1. wurtzite InP (P63mc), -1% biaxial strain in the (0001) plane: GW (G0W0@PBE) calculated Eg 1.40 eV [experiment: InP (P63mc): band gap = 1.42 eV (nanostructure, 300 K, photoluminescence)]
2. Sr3HfMn2O9 (P4mm): HSE calculated Eg 0.00 eV
3. HfTiS4 (Cmmm): TPSS (remark: doubtful: the gap is so narrow that the bands may be crossed or inverted) calculated Eg 0.04 eV
4. InSe (R3m): LDA (VWN) (remark: doubtful: the gap is so narrow that the bands may be crossed or inverted) calculated Eg 0.12 eV [experiment: band gap = 1.26 eV (γ, single crystal, 300 K, direct)]
5. parascandolaite (potassium magnesium fluoride): HSE06@PBE calculated Eg 9.57 eV
6. ordered Sn0.5Ge0.5 (P3m1), (0001) in-plane biaxial strain of +1%: GGA-PBEsol calculated Eg 0.00 eV
7. ordered Ga0.5Al0.5Sb (R3m), +3.38% shear deformation between [1-100] and [11-20]: PBE0@PBE calculated Eg 1.36 eV
8. LaGe2NbO6 (Amm2): HSE06@PBE calculated Eg 4.35 eV
9. ordered Ge1.5Si1.5N4 (Pm): GGA-PBEsol calculated Eg 3.27 eV
10. Mg5ZnO6 (P31m), +1.5% shear deformation between [11-20] and [0001]: GGA-PBE calculated Eg 2.92 eV
11. ZrO2 (Pbcn): GGA-PBEsol calculated Eg 4.32 eV [experiment: ZrO2 (phase not stated): band gap = 5.8 eV]
12. t-barium tetrafluorostannate, (001) in-plane biaxial strain of -1.6%: PBE+D3(BJ) calculated Eg 3.48 eV
13. PbPSe3 (P21/c), on the lattice of SnPSe3: vdW-DF2 calculated Eg 1.54 eV [experiment: unstrained PbPSe3 (monoclinic, P21/c): band gap = 1.88 eV (indirect)]
14. CoPt2NiSi4 (Pm), (010) biaxial strain, ε∥ = -3%, ε⊥ = 0: rev-vdW-DF2 calculated Eg 0.00 eV
15. TiRuNi2Si8 (P2/m), at 2 GPa: revTPSS calculated Eg 0.00 eV
16. sphalerite zinc selenide, (001) in-plane biaxial strain of -1%: PBEsol0 calculated Eg 2.53 eV [experiment: unstrained ZnSe (zincblende, F-43m): band gap = 2.82 eV (direct)]
17. SnBiSbTe4, 2D form: PBE+D3(BJ) calculated Eg 0.68 eV
18. rhombohedral silver bismuth selenide (R-3m): r²SCAN calculated Eg 0.47 eV [experiment: AgBiSe2 (P-3m1): band gap = 0.6 eV (at an unstated temperature)]
19. MgCdZn2O4 (Amm2), [100] axis strained uniaxially by +2%: GW (G0W0@PBE) calculated Eg 1.70 eV
20. SnSi5Ge5C (Pm), [100] axis strained uniaxially by -2%: r²SCAN calculated Eg 0.00 eV
21. In2GaAlO6 (P-6m2), [0001] axis strained uniaxially by +0.8%: HSE06@PBE calculated Eg 3.12 eV
22. Ga5InN6 (P3m1), (0001) in-plane biaxial strain of +1%: HSE06@PBE calculated Eg 1.95 eV
23. TiCoCu2 (P4mm): LDA (VWN) calculated Eg 0.00 eV
24. AlSb (F-43m): TPSS calculated Eg 1.32 eV [experiment: band gap = 1.63 eV (300 K, bulk)]